{"compound": "rhombohedral rhenium triboride", "space_group": "No. 166", "system": "+3% equibiaxial strain in (0001)", "method": "PBEsol", "V/N [Å3/atom]": 9}
{"compound": "rhombohedral Sc4Ir3", "space_group": "No. 166", "method": "PBEsol", "V/N [Å3/atom]": 18}
{"compound": "monoclinic Ni2Ti3Cu3Al2", "space_group": "No. 6", "method": "r²SCAN", "V/N [Å3/atom]": 13}
{"compound": "cubic Ti3Si", "space_group": "No. 225", "method": "SevenNet-l3i5 (machine-learned potential)", "V/N [Å3/atom]": 16}
{"compound": "rhombohedral gallane", "space_group": "No. 167", "system": "external pressure of 10 GPa", "method": "PBEsol", "V/N [Å3/atom]": 7}
{"compound": "Mg2Cd3ZnS6", "space_group": "P2/m", "method": "PBEsol", "V/N [Å3/atom]": 19}
{"compound": "tetragonal BaMnAl6", "space_group": "No. 123", "method": "r²SCAN", "V/N [Å3/atom]": 21}
{"compound": "TaNb2Ni2Al7", "space_group": "Cm", "system": "-1.5% uniaxial strain along [010]", "method": "BEEF-vdW", "V/N [Å3/atom]": 15}
{"compound": "U3Fe2NiAl3", "space_group": "P-62m", "method": "PBEsol", "remark": "doubtful", "V/N [Å3/atom]": 16}
{"compound": "monoclinic ZrSn2S2Se4", "space_group": "No. 8", "method": "r²SCAN+D3(BJ)", "V/N [Å3/atom]": 25}
{"compound": "MnRu2Sb", "space_group": "Fm-3m", "method": "r²SCAN", "V/N [Å3/atom]": 15}
{"compound": "orthorhombic Li2NbO3", "space_group": "No. 71", "method": "MACE-MPA-0 (machine-learned potential)", "V/N [Å3/atom]": 9}
{"compound": "hexagonal VZnGa", "space_group": "No. 194", "method": "PBEsol", "V/N [Å3/atom]": 14}
{"compound": "orthorhombic Al3In3P2As3Sb", "space_group": "No. 25", "method": "PET-OMAD-S (machine-learned potential)", "V/N [Å3/atom]": 25}
{"compound": "tetragonal sodium lanthanum titanate", "space_group": "No. 123", "system": "external pressure of 5 GPa", "method": "SevenNet-0 (machine-learned potential)", "V/N [Å3/atom]": 12}
{"compound": "trigonal CsInMo2O8", "space_group": "No. 164", "system": "+2.4% [11-20] uniaxial strain", "method": "r²SCAN", "V/N [Å3/atom]": 20}
{"compound": "monoclinic KRbCd2Ru2Cl12", "space_group": "No. 5", "method": "PET-OMat-S (machine-learned potential)", "V/N [Å3/atom]": 30}
{"compound": "tetragonal lead molybdate", "space_group": "No. 141", "method": "r²SCAN-L", "V/N [Å3/atom]": 17, "expt.": "PbMoO4 (I41/a): volume 14.88 Å³/atom (diffraction)"}
{"compound": "HfPd2In", "space_group": "P4/mmm", "system": "+0.8% biaxial strain in the (001) plane", "method": "MS-B86bl", "V/N [Å3/atom]": 18}
{"compound": "orthorhombic Ba4Mg4AsP3O2", "space_group": "No. 38", "system": "-3% equibiaxial strain in (010)", "method": "PBEsol", "V/N [Å3/atom]": 21}
{"compound": "triclinic C17Fe5PtO16", "space_group": "No. 2", "method": "PET-OMat-S+D3(BJ) (machine-learned potential)", "V/N [Å3/atom]": 15}
{"compound": "tetragonal YAg2Ga2", "space_group": "No. 139", "method": "PBEsol", "V/N [Å3/atom]": 19}
{"compound": "rhombohedral As6WO12", "space_group": "No. 148", "method": "HSE06", "V/N [Å3/atom]": 17}
{"compound": "cubic Sc3GeN", "space_group": "No. 221", "method": "r²SCAN+SOC", "V/N [Å3/atom]": 16}